DFT results

crystal	symmetry	case	method	remark	result	experimental value
Rb2KNb3O9	P3m1	at 3 GPa	revPBE0	-	calculated smallest direct gap 4.883 eV; median energy of the optical transitions 9.739 eV	-
CrN2	P63/mmc	-	mBEEF	-	calculated smallest direct gap 0.615 eV	-
LaInS2	R-3m, No. 166	-	MS2	-	calculated smallest direct gap 2.232 eV	-
Sc3Ga2Al3P8	Cmm2	+1.6% biaxial strain in the (001) plane, other dimensions held	hybrid DFT (HSE06)	-	calculated smallest direct gap 1.754 eV	-
Cu6SnMoS8	F-43m	at 6 GPa	BEEF-vdW	-	calculated smallest direct gap 0.928 eV	-
La3NbO7	Cmcm	+0.8% uniaxial strain along [010]	DFT (PBEsol)	-	calculated smallest direct gap 3.058 eV	-
BaTeP2O8	C2/m	-	r²SCANh	-	calculated smallest direct gap 4.290 eV	-
ordered Cd0.25Hg0.75Te	I-42m, No. 121	-	PBE0	-	calculated smallest direct gap 0.829 eV	-
CaAu2GeS2Se2	C2	-2.4% biaxial strain in the (100) plane	PBE0	-	calculated smallest direct gap 3.031 eV	-
Sr2ScAuO6	Fm-3m, No. 225	under 9 GPa pressure	hybrid DFT (HSE06)	-	calculated smallest direct gap 3.532 eV	-
ordered Si0.5Ge0.5O2	I-4, No. 82	-	CAM-B3LYP	-	calculated smallest direct gap 9.980 eV; median energy of the optical transitions 17.55 eV	-
PdGeS4	P2/m, No. 10	-	rev-vdW-DF2	-	calculated smallest direct gap 0.685 eV	-
O3-NaScO2	R-3m, No. 166	-	hybrid DFT (HSE06)	-	calculated smallest direct gap 6.553 eV; hole mass (harmonic mean over directions) 0.972 m_e	-
KH2PO3S	Cm	-	GW (G0W0@PBE)	-	calculated smallest direct gap 7.442 eV	-
PtHgF6	R-3, No. 148	-0.8% uniaxial strain parallel to [0001]	DD-RSH-CAM	-	calculated smallest direct gap 6.124 eV	-
WMoS6	P3m1	-	hybrid DFT (HSE06)	-	calculated smallest direct gap 0.514 eV	-
CBr4N2S3	Pna2_1, No. 33	-	TASK	-	calculated smallest direct gap 1.674 eV	-
Ba2MgS2Br2	I4/mmm, No. 139	(001)-plane biaxial strain: +3.6%, cell clamped out of plane	DFT (r2SCAN)	-	calculated smallest direct gap 3.377 eV	-
Ga4NP2As	Cm, No. 8	-3% uniaxial strain parallel to [001]	HSE12	-	calculated smallest direct gap 0.910 eV	-
tin monocarbide	P6_3mc, No. 186	-1.6% uniaxial strain parallel to [11-20]	HSE06@PBE	-	calculated smallest direct gap 1.556 eV	-
Na3TeF	Pm-3m, No. 221	+1% (001) biaxial strain	hybrid DFT (HSE06)	-	calculated smallest direct gap 3.265 eV; hole mass (harmonic mean over directions) 0.760 m_e; energy relative to the unstrained cell 0.809 meV/atom; mean in-plane stress, positive in tension 0.648 GPa	-
elemental nitrogen	R-3c, No. 167	under 0.5 GPa pressure	GW (G0W0@HSE06)	doubtful: the pseudopotential, basis or grid may have caused an error	calculated smallest direct gap 13.65 eV	N2 (Pa-3): optical gap = 8.5 eV (film, 6 K, VUV absorption)
ZnTlGaSe2Te2	C2	-	DFT (PBEsol)	-	calculated smallest direct gap 0.293 eV	-
SrB2O3F2	P31m, No. 157	-	EV93	-	calculated smallest direct gap 8.025 eV	-